DFT results

When MnAlGe (P4/nmm) is measured, the net moment is 0.567 μB/atom (extrapolated to 0 K, by magnetisation measurements, on a single crystal).
Q: What does TASK give for Cu2Sb-type MnAlGe (P4/nmm)?
A: The magnetization M is 1.0 μB/atom.

Q: What does r2SCAN+SOC give for tetragonal Co$_2$Ag (I4/mmm)?
A: The magnetization M is 1.2 μB/atom.

Task: estimate the DFT-r2SCAN result for monoclinic MnRuPt$_2$Ni$_2$ (P2/m).
Answer: magnetization M 0.0 μB/atom

Q: What does DFT-PBEsol give for orthorhombic Y$_4$Co$_3$Zn (Pmm2) (+1% equibiaxial strain in (010), other strain components zero)?
A: The magnetization M is 0.2 μB/atom.

Q: What does SOGGA give for RhCo7 (Fm-3m)?
A: The magnetization M is 1.6 μB/atom.

Q: What does DFT (LDA) give for trigonal CaMn$_2$Sb$_2$ (P$\bar{3}$m1) (+3% equibiaxial strain in (0001), other strain components zero) (remark: not the ground state)?
A: The magnetization M is 1.6 μB/atom.

Q: What does MS-B86bl give for Sc3VO6 (R3)?
A: The magnetization M is 0.2 μB/atom.

Q: What does DFT-r2SCAN give for rhombohedral AgTmS$_2$ (R$\bar{3}$m) (lattice parameters set to KTmS$_2$ values)?
A: The magnetization M is 0.5 μB/atom.

Experiment gives PtNi3 (Cu3Au type, Pm-3m) a saturation moment per atom of 0.415 μB (0 K, ordered state).
Task: estimate the vdW-DF-cx result for L12 PtNi3 (Pm-3m) (spins alternating (111) planes).
Answer: magnetization M 0.0 μB/atom

Q: What does DFT-HSE06 give for tetragonal Li$_4$IrO$_4$ (I4/m) (remark: not the ground state)?
A: The magnetization M is 0.3 μB/atom.

Task: estimate the DFT-r2SCAN result for CoLa₂PbSrTe₂O₁₂ (R3, No. 146) (remark: doubtful: two programs disagree under PBEsol).
Answer: magnetization M 0.2 μB/atom

Task: estimate the DFT-PBEsol result for monoclinic Fe$_3$Ag$_5$CoNi (Pm).
Answer: magnetization M 1.1 μB/atom